Simulation summary

When LaRu2GeP in I4mm (+2% biaxial strain in the (001) plane) is calculated with SevenNet-0 (machine-learned potential), the V/N is 19 Å3/atom.

We ran vdW-DF3-opt1 on elemental nitrogen in Immm (external pressure of 6 GPa) and found that its V/N is 13 Å3/atom.

We ran hybrid DFT (HSE06) on the Ta-V-Co compound Ta<sub>2</sub>VCo<sub>3</sub> in R-3m and found that its V/N is 13 Å3/atom.

We ran DFT-PBEsol on Rb<sub>2</sub>Na<sub>2</sub>TiSe<sub>4</sub> (rubidium sodium titanium selenide) in C222 and found that its V/N is 34 Å3/atom.

When zirconium disulphide in R-3m ((0001)-plane biaxial strain: -1%) is calculated with r²SCAN+D3(BJ), the V/N is 23 Å3/atom.

When Mo3In in Cmmm is calculated with DFT (r2SCAN), the V/N is 17 Å3/atom.

When Zn<sub>2</sub>Ge<sub>2</sub>P<sub>3</sub>Sb in C2 (uniaxial strain ∥ [010]: -2.4%) is calculated with PET-MAD-S 1.6 (machine-learned potential), the V/N is 22 Å3/atom.

When lanthanum monochloride in C2/m is calculated with rVV10, the V/N is 33 Å3/atom.

When LaInTe<sub>2</sub> (lanthanum indium telluride) in R3m (uniaxial strain ∥ [11-20]: -1%) is calculated with PET-MAD-S 1.6 (machine-learned potential), the V/N is 38 Å3/atom.

We ran r²SCAN+rVV10 on Mg2HgCd2S5 in I-4m2 (at 1.5 GPa) and found that its V/N is 24 Å3/atom.

When RuLaBa₂O₆ in No. 2 (at 16 GPa) is calculated with DFT-PBEsol (remark: not the ground state), the V/N is 14 Å3/atom. Experimentally, RuLaBa2O6 (P-1) at ambient pressure has a volume of 15.59 Å³/atom (diffraction).

We ran DFT (r2SCAN) on the Ta-Cu-Al compound TaCuAl<sub>4</sub> in P4/mmm and found that its V/N is 18 Å3/atom.